According to SevenNet-0 (machine-learned potential), Bi2S3Te3Y8 [C2/m, No. 12] has a volume of 27.2 Å^3/atom.

According to HISS, the (10-10) face of Al3Sc3Si2Zn [P-62m, No. 189] (5.8-Å-thick slab) has a work function φ of 3.18 eV.

At the AM05 level, the (010) surface of BaAu4As2 [C2/m] (13.2 Å film) shows a near-Fermi-level density of states (DOS, window half-width ≈ 0.2 eV) of 0.200 states/eV per atom.

At the r2SCAN meta-GGA level, the (100) face of O3SeSr [Pnma, No. 62] (18.7-Å-thick slab) shows a surface energy per unit area of 0.34 J m-2.

At the r2SCAN meta-GGA level, AgPd2Sn8 [C2/m, No. 12] shows a volume of 24.4 Å^3/atom.

According to HSE06 hybrid DFT, the (0001) face of CuPt2 [P6_3/mmc, No. 194] (6.6-Å-thick slab) (remark: doubtful) has a work function φ of 5.99 eV.

According to r2SCAN+rVV10, the (11-20) face of NaRhS2 [P-3m1, No. 164] (10.8-Å-thick slab) has a conduction band minimum below the vacuum level of 4.32 eV.

According to r2SCAN meta-GGA, the (11-20) face of AgCu4Pt2 [R3m, No. 160] (5.4-Å-thick slab) has a work function φ of 4.56 eV.

At the optB88-vdW level, the (010) face of Au5GaSc6 [Cmmm, No. 65] (14.3-Å-thick slab) (remark: doubtful: it includes the strain energy of another functional's geometry) shows a surface energy per unit area of 1.41 J m-2.

According to vdW-DF-C09, a neutral W-site vacancy (14-fold site) in MoNb3W2 [P4mm, No. 99] (relative to the pure elements, supercell of 24 atoms) (remark: doubtful: it includes the strain energy of another functional's geometry) has a formation energy E_f of 4.21 eV.

According to optB88-vdW, Si-site Al in AgPt5Si [P4/mmm, No. 123] (substituted fraction x = 1/4) (remark: doubtful: it includes the strain energy of another functional's geometry) has a substitution energy E_sub of -0.20 eV.

At the MS-PBEl level, a (001) film of Mo4Ta3 (parent-cubic {100} orientation, with a thickness of about 11 Å) shows a work function φ of 3.71 eV.

At the r2SCAN meta-GGA level, a neutral Nb vacancy in Ba3MnNb2O9 [P-3m1] (30-atom cell) shows a total spin moment ms of the cell of 5 Bohr magnetons and a maximum site-projected spin moment of 2.583 Bohr magnetons.

According to HSE06+D3, ZrS2I2 [C2/m] has an average layer-to-layer distance of 7.186 angstrom.

Measurements on S2Ti (P-3m1) find a band gap of 1.0 eV (film, 1 layer, ARPES). At the DFT-LDA level, a sheet of S2Ti [C2/m, No. 12] (layer count 2) shows a theoretical energy band gap of 0.00 eV.

According to PBEsol+DMFT, a neutral Ga antisite on the Cr site in CCrGaTa [P-6m2, No. 187] (32 atoms per supercell) has a largest paramagnetic-state d-shell local moment at long times of 0.786 Bohr magnetons and a max. instantaneous d moment of 2.116 Bohr magnetons.

At the r2SCAN meta-GGA level, Cu2GeNi2SiZn4 [P2/m, No. 10] shows a ΔHf of -0.16 eV per atom.

At the DFT (PBEsol) level, Sn substituting for Nb in Zr2Nb3Fe [R-3m] (1 in 12) shows an a of 5.532 angstrom, a lattice parameter c of 12.28 angstrom, a mean dopant-site bond length (CN = 12) of 2.943 angstrom and a volume change per atom of 0.532 %.

At the BEEF-vdW level, O8Si3Ti [P3m1, No. 156] (remark: doubtful) shows a CBM effective mass of 4.75 m0.

According to DFT (PBEsol), the (100) face of As2KORbSc2 [I4mm, No. 107] (10.8-Å-thick slab) has a surface energy per unit area of 0.90 J m-2.

At the TM level, FeGeNb [Pnma, No. 62] shows a near-Fermi-level density of states (DOS, window half-width ≈ 0.4 eV) of 0.736 states/eV per atom.

According to HSEsol, the (100) face of In3Ir [Pnma, No. 62] (3.7-Å-thick slab) has a work function φ of 3.65 eV.

According to HSE06 hybrid DFT, CoHf3TaZr [Imm2, No. 44] has a theoretical energy band gap of 0.00 eV.

According to MS-B86bl, a neutral O interstitial in Pd3In2S2 [R-3m] (28-atom cell, from the pure elements) (remark: doubtful: it includes the strain energy of another functional's geometry) has a formation energy E_f of 0.11 eV.